First-principles data

[GGA-PBE] HfZr2Ni3Al3 in Amm2, no. 38, (001) biaxial strain, ε = +3%: cell length a = 3.613 Å, b lattice parameter = 12.24 Å, c = 6.707 Å, mass per unit volume = 6.922 g/cm3, ⟨dNN⟩ = 2.577 Å, shortest Hf–X distance (X in the first shell) = 2.737 Å
[GGA-PBEsol] ordered Y3Sc0.5In0.5N4 in R-3m, no. 166, (10-10) biaxial strain, ε = -3%: cell length a = 3.416 Å, c = 63.77 Å, mass per unit volume = 6.384 g/cm3, ⟨dNN⟩ = 2.326 Å, shortest Y–X distance (X in the first shell) = 2.328 Å, maximum first-shell bond length around yttrium = 2.433 Å
[GGA-PBE] GeSiO4 in P-3m1: cell length a = 5.438 Å, c = 8.989 Å, mass per unit volume = 2.376 g/cm3, ⟨dNN⟩ = 1.660 Å
[GGA-PBE] Ni3AgCu2Sn2 in Cmmm, no. 65: cell length a = 7.945 Å, b lattice parameter = 14.66 Å, c = 3.979 Å, mass per unit volume = 9.295 g/cm3, ⟨dNN⟩ = 2.633 Å, shortest Sn–X distance (X in the first shell) = 2.579 Å
[GGA-PBEsol] HfCoNiSi2 in F222, I-4m2 order: cell length a = 5.204 Å, b lattice parameter = 5.206 Å, c = 9.652 Å, mass per unit volume = 8.948 g/cm3, ⟨dNN⟩ = 2.356 Å
[GGA-PBE] Sr3Fe4Al4 in I-43m, no. 217: cell length a = 7.771 Å
[r²SCAN] TaSiCSn in Pmm2, at 7.5 GPa: cell length a = 2.929 Å, b lattice parameter = 3.013 Å, c = 7.251 Å, mass per unit volume = 8.815 g/cm3, ⟨dNN⟩ = 2.109 Å, shortest Ta–X distance (X in the first shell) = 2.656 Å
[r²SCAN] In4AlPAs4 in Cm, -3% biaxial strain in the (010) plane: cell length a = 13.60 Å, b lattice parameter = 4.312 Å, c = 10.05 Å, mass per unit volume = 5.292 g/cm3, ⟨dNN⟩ = 2.509 Å, shortest As–X distance (X in the first shell) = 2.413 Å
[PBE+D3(BJ)] MoReS4 in R3m, no. 160, at 1.5 GPa: cell length a = 3.131 Å, c = 35.18 Å, mass per unit volume = 6.845 g/cm3, ⟨dNN⟩ = 2.393 Å
[GGA-PBE] Pt4Ni2CuAgAl8 in Imm2, no. 44, (001) biaxial strain, ε = +3%: cell length a = 6.238 Å, b lattice parameter = 6.325 Å, c = 11.67 Å, mass per unit volume = 9.271 g/cm3, ⟨dNN⟩ = 2.598 Å, shortest Al–X distance (X in the first shell) = 2.564 Å
[r²SCAN] TiRuO3 in R3c: cell length a = 4.880 Å, c = 14.94 Å, mass per unit volume = 6.367 g/cm3, ⟨dNN⟩ = 1.962 Å, shortest Ti–X distance (X in the first shell) = 1.939 Å, maximum first-shell bond length around titanium = 2.109 Å
[r²SCAN] lanthanum hexaboride in Pm-3m, no. 221, (111) biaxial strain, ε = -3%: cell length a = 4.105 Å, mass per unit volume = 4.901 g/cm3, ⟨dNN⟩ = 1.829 Å, shortest La–X distance (X in the first shell) = 2.964 Å, maximum first-shell bond length around lanthanum = 3.134 Å, lattice strain Δd/d0 of the (111) planes = 2.500 % [expt.: unstrained LaB6 (cubic hexaboride, Pm-3m): a = 4.156 Å; unstrained LaB6 (cubic, CsCl type, Pm-3m): density 4.72 g/cm³]
[GGA-PBE] mercuric sulfide in P3_221, no. 154 (remark: doubtful): cell length a = 4.461 Å [expt.: a = 4.146, c = 9.497 Å (cinnabar)]
[rev-vdW-DF2] SnSiNSb in P3m1, no. 156, at 4 GPa: cell length a = 3.661 Å, c = 7.768 Å, mass per unit volume = 5.205 g/cm3, ⟨dNN⟩ = 2.093 Å, shortest Sn–X distance (X in the first shell) = 2.341 Å, maximum first-shell bond length around tin = 2.341 Å
[PBE+U] BaCoV3O8 in R-3m, no. 166: cell length a = 5.936 Å, c = 19.39 Å
[PBE+U] RbK2Co2O4 in F222, no. 22: cell length a = 5.960 Å, b lattice parameter = 11.44 Å, c = 17.51 Å
[GGA-PBEsol] B2AsSb in R3m, no. 160, uniaxial strain ε = +2% along [0001]: cell length a = 3.529 Å, c = 17.71 Å, mass per unit volume = 5.695 g/cm3, ⟨dNN⟩ = 2.129 Å, shortest Sb–X distance (X in the first shell) = 2.203 Å, maximum first-shell bond length around antimony = 2.302 Å
[GGA-PBEsol] Ca2Pb3Sn3 in P-4m2, no. 115, (001) biaxial strain, ε = -0.75%: cell length a = 4.757 Å, c = 9.611 Å, mass per unit volume = 8.077 g/cm3, ⟨dNN⟩ = 3.360 Å, shortest Sn–X distance (X in the first shell) = 3.358 Å, maximum first-shell bond length around tin = 3.404 Å
[GGA-PBEsol] ordered Ge0.4Si0.6 in Cm, no. 8, (010) biaxial strain, ε = -2%: cell length a = 12.71 Å, b lattice parameter = 3.959 Å, c = 9.391 Å, mass per unit volume = 3.708 g/cm3, ⟨dNN⟩ = 2.345 Å, shortest Si–X distance (X in the first shell) = 2.317 Å
[GGA-PBEsol] KAg2PS4 in I-42m: cell length a = 6.508 Å, c = 8.291 Å, mass per unit volume = 3.915 g/cm3, ⟨dNN⟩ = 2.315 Å [expt.: a = 6.647, c = 8.169 Å (diffraction)]
[PBE+U] Ca2MnSi2O7 in P-42_1m, no. 113: cell length a = 8.016 Å, c = 5.119 Å
[PBE+D3(BJ)] ordered In0.5Ga0.5S0.5Se0.5 in Pm, no. 6, uniaxial strain ε = +1.5% along [100]: cell length a = 6.709 Å, b lattice parameter = 3.805 Å, c = 15.98 Å, mass per unit volume = 4.812 g/cm3, ⟨dNN⟩ = 2.491 Å, shortest Se–X distance (X in the first shell) = 2.492 Å
[GGA-PBEsol] CdZnMn4O8 in F222, -1.5% biaxial strain in the (001) plane: cell length a = 7.894 Å, b lattice parameter = 8.046 Å, c = 9.808 Å, mass per unit volume = 5.604 g/cm3, ⟨dNN⟩ = 1.915 Å, shortest O–X distance (X in the first shell) = 1.889 Å
[GGA-PBEsol] Hf3ZrO8 in P-42m, -2.4% biaxial strain in the (001) plane: cell length a = 4.915 Å, c = 5.203 Å, mass per unit volume = 9.971 g/cm3, ⟨dNN⟩ = 2.034 Å, shortest Zr–X distance (X in the first shell) = 2.055 Å, maximum first-shell bond length around zirconium = 2.055 Å